DFT results

When trigonal ScLaPt2Al2 (P-3m1, trigonal) is calculated with PBEsol, the volume is 19.7 Å^3/atom. When Tl2AsBi (I-42d) is calculated with HSE06, the DOS near EF (about ±0.2 eV) is 0.075 states/eV per atom. We ran LDA on tetragonal CsIF (I4/mmm, tetragonal) and found that its lowest zone-centre optic mode frequency (negative when imaginary) is 32.55 cm⁻¹. We ran PBEsol on α-Zr and found that its DOS near EF (about ±0.4 eV) is 1.188 states/eV per atom, its polarization-averaged intraband plasma energy is 4.143 eV, its basal-plane Drude plasma energy ħω_p is 3.957 eV, its unscreened plasma frequency along c is 4.491 eV, its direction-averaged resistivity scaling figure of merit (ρ0λ) is 12.53 10⁻¹⁶ Ω m² and its in-plane ρλ product is 15.05 10⁻¹⁶ Ω m². We ran r²SCAN on Cu2ZnSnSe3Te (Cm) (-1.2% biaxial strain in the (001) plane) and found that its distance from Zn to its farthest first-shell neighbor is 2.626 Å and its (001) out-of-plane strain is 1.432 %. When half-Heusler TiPdGe is calculated with r²SCAN, the cell length a is 5.921 Å, the ρ_calc is 7.260 g/cc, the average nearest-neighbor distance is 2.564 Å, the minimum first-shell distance around Pd is 2.564 Å and the distance from Pd to its farthest first-shell neighbor is 2.564 Å. We ran r²SCAN on monoclinic Sn3Ge3Se3STe2 (Cm, monoclinic) and found that its B0 is 31 GPa. We ran PBEsol on tetragonal Cs2TeO4 (I-42m, tetragonal) and found that its B0 is 15 GPa. When tetragonal OsPt4 (I4/m, tetragonal) is calculated with SevenNet-l3i5 (machine-learned potential), the B0 is 299 GPa. When rhombohedral ScAlPAs (R3m, rhombohedral) is calculated with LDA, the volume is 23.5 Å^3/atom. When GaAl4N5 (R3m) (at 8 GPa) is calculated with r²SCAN (remark: doubtful: the differences between the cells may be largely numerical noise or rounding), the lowest zone-centre optic mode frequency (negative when imaginary) is 123.4 cm⁻¹. When spinel CdIn2O4 (Fd-3m) is calculated with PBEsol+D3(BJ), the lowest zone-centre optic mode frequency (negative when imaginary) is 75.57 cm⁻¹. When orthorhombic Sr2Sb2O7 (Imma, orthorhombic) is calculated with PBEsol, the computed band gap Eg is 1.59 eV. Measurements on it find a band gap of 3.86 eV (powder, UV-vis diffuse reflectance). When rhombohedral ordered Mg0.2Zn0.8Te (R-3m, rhombohedral) is calculated with r²SCAN, the formation energy is -0.36 eV/atom. We ran PBEsol on trigonal InGa3P3Sb (P3m1, trigonal) and found that its B0 is 68 GPa. We ran PBEsol on monoclinic InAl3N3P (Pm, monoclinic) ((001) in-plane biaxial strain of -0.75%) and found that its volume is 13.6 Å^3/atom. We ran EAM (force field) on tetragonal WCu2Al (P4mm, tetragonal) and found that its lowest zone-centre optic mode frequency (negative when imaginary) is 109.6 cm⁻¹. When cubic ZrRuAl2 (F-43m, cubic) is calculated with HSE06, the computed minimum direct band gap is 0.652 eV. When orthorhombic Cs2TiSe3 (Cmcm, orthorhombic) is calculated with RS-DDH, the computed minimum direct band gap is 2.291 eV. We ran r²SCAN on tetragonal BaSrIn2Al2 (P4mm, tetragonal) and found that its DOS near EF (about ±0.4 eV) is 0.275 states/eV per atom and its max. Γ phonon freq. (computed cell) is 246.4 cm⁻¹. We ran r²SCAN on cubic LiPtIn2 (Fm-3m, cubic) and found that its volume is 17.5 Å^3/atom. When W2P (I4/mcm) (on the lattice of W2B) is calculated with HSE06, the DOS near EF (about ±0.2 eV) is 0.394 states/eV per atom. When orthorhombic YTiAg4 (Cmmm, orthorhombic) is calculated with optB88-vdW, the net magnetization is 0.17 μ_B/atom. When cubic PdCu4Sn (F-43m, cubic) is calculated with HSEsol, the lowest zone-centre optic mode frequency (negative when imaginary) is 54.36 cm⁻¹.